First-principles data

| crystal | space group | lab value | theory | result |
|---|---|---|---|---|
| triclinic AuAlTe2 | P1 | - | r²SCAN+rVV10 | mh* at 14° from [110] 0.27 mₑ; mh* at 8° from [1−10] 0.36 mₑ; effective mass of holes at 7° to the c-axis 1.9 mₑ |
| orthorhombic CsPbMoF6 | Imma | - | r²SCAN+U | total magnetic moment per atom 0.3 Bohr magnetons per atom |
| orthorhombic Lu3O2F5 | Pnma | - | r²SCAN shifted to the HSE06 gap | energy at which direct absorption first reaches 1 per micrometre 7.82 eV; computed onset–gap separation (E_onset − E_gap) 0.53 eV; energy at which direct absorption first reaches 10 per micrometre 8.46 eV; direct contribution to the absorption coefficient at 589 nm 0.00 per μm; ideal solar cell efficiency for a 0.5 μm thick absorber with direct absorption only 0.0 % |
| monoclinic LiAg2GaF6 | P21/c | - | r²SCAN | energy separation between the two highest valence bands 0.00 eV |
| monoclinic Ca2HfNbAs4 | P2/m | - | r²SCAN | absorption cross section per particle volume (C_abs/V) for a small sphere immersed in water, 400 to 700 nm 14 μm²/μm³; absorption cross section per particle volume (C_abs/V) for a small sphere immersed in water, 700 to 1350 nm 7.3 μm²/μm³ |
| rhombohedral Rh2AuSi4 | R-3m | - | r²SCAN | average partial charge on rhodium by Bader partitioning -1.25 e; average partial charge on gold by Bader partitioning -0.58 e; average partial charge on silicon by Bader partitioning 0.77 e |
| Pt7InGe2Bi2 | I4/mmm | - | r²SCAN | R(450 nm) 61 %; R(550 nm) 63 %; R(633 nm) 59 %; R(650 nm) 59 % |
| tetragonal Ta2Pd9Te | P4/mmm | - | r²SCAN | mean Bader atomic volume of tantalum 12.9 Å3; mean Bader atomic volume of palladium 16.0 Å3; mean Bader atomic volume of tellurium 21.5 Å3 |
| cubic Li15Si4 | I-43d | density 1.179 g/cm³, bulk modulus 28.4 GPa (powder, 295 K, synchrotron XRD in a diamond anvil cell); Li3.75Si (alloy): Young's modulus 12 GPa (lithiated from crystalline Si) | r²SCAN | shear modulus G 21.4 GPa; tensile modulus 51.9 GPa; Poisson coefficient 0.21; mass per unit volume 1.20 g/cm^3; bulk modulus 30.3 GPa; AU 0.78 |
| triclinic C8H10N4O5 | P-1 | - | HSE | computed direct band gap 4.14 eV; computed band gap in the presence of spin-orbit coupling 4.14 eV |
| tetragonal LaY2Ag | P4mm | - | r²SCAN | dNN(Y–Ag) 3.10 Å; dNN(La–Ag) 3.37 Å; dNN(Y–Y) 3.56 Å |
| LaCu4Si3 | P4/mmm | - | r²SCAN | Si 3p electron count per atom (filled states) 3.2; Si 3p-band center vs. EF (occupied states) -3.29 eV |
| Ba3InP3 | Cmce | - | r²SCAN+rVV10 | electric field gradient Vzz at In 4.46 ×10²¹ V/m²; In-site field-gradient asymmetry parameter 0.93; absolute value of the nuclear quadrupole coupling constant of indium 83.2 MHz; position of the highest-frequency peak in the indium NQR spectrum 12.8 MHz |
| monoclinic Pb2Mg(BO3)2 | C2/m | - | r²SCAN shifted to the HSE06 gap | energy at which direct absorption first reaches 1 per micrometre 4.14 eV; computed onset–gap separation (E_onset − E_gap) 0.42 eV; energy at which direct absorption first reaches 10 per micrometre 4.51 eV; direct contribution to the absorption coefficient at 589 nm 0.00 per μm; ideal solar cell efficiency for a 0.5 μm thick absorber with direct absorption only 0.0 % |
| trigonal CaBiPuO6 | P-31c | - | r²SCAN+U | total magnetic moment per atom 0.0 Bohr magnetons per atom |
| orthorhombic ZrTiZnN | Cmcm | - | r²SCAN | absorption cross section per particle volume (C_abs/V) for a small sphere immersed in water, 400 to 700 nm 16 μm²/μm³; absorption cross section per particle volume (C_abs/V) for a small sphere immersed in water, 700 to 1350 nm 5.2 μm²/μm³ |
| cubic LaAg4Zn | F-43m | - | r²SCAN | dNN(Ag–Ag) 2.77 Å; dNN(Ag–Zn) 3.27 Å; dNN(La–Ag) 3.27 Å |
| triclinic Lu2Co(SO4)2(TeO3)2 | P-1 | - | r²SCAN+U | asymptotic Curie temperature -2.6 K |
| NaAc4Co3O12 | Im-3 | - | r²SCAN+U | total magnetic moment per atom 0.2 Bohr magnetons per atom |
| tetragonal SrZrPd2 | P4/mmm | - | r²SCAN | CIE 1976 lightness 77; CIELAB a* (+ red, − green) 0.00; color parameter b* 10; CIE 1976 a,b chroma 10 |
| BaAg2AuIn | Imm2 | - | r²SCAN | Ba 5p electron count per atom (filled states) 6.0; Ba 5p-band center vs. EF (occupied states) -13.79 eV; Ag 4d electron count per atom (filled states) 9.9; Ag 4d-band center vs. EF (occupied states) -4.81 eV; Au 5d electron count per atom (filled states) 9.7; Au 5d-band center vs. EF (occupied states) -4.51 eV |
| Ca2ZnSb | Amm2 | - | r²SCAN+rVV10 | shear modulus G 31.8 GPa; tensile modulus 76.8 GPa; Poisson coefficient 0.21; mass per unit volume 4.04 g/cm^3; bulk modulus 43.7 GPa; AU 0.20 |
| orthorhombic Y3ZrAs4 | Cmmm | - | r²SCAN | K0 92 GPa |
| Pd2Cu2Zn3 | C2/m | - | r²SCAN | electric field gradient Vzz at Pd 4.03 ×10²¹ V/m²; Pd-site field-gradient asymmetry parameter 0.80; absolute value of the nuclear quadrupole coupling constant of palladium 64.3 MHz; position of the highest-frequency peak in the palladium NQR spectrum 17.6 MHz; electric field gradient Vzz at Cu -1.87 ×10²¹ V/m²; Cu-site field-gradient asymmetry parameter 0.78 |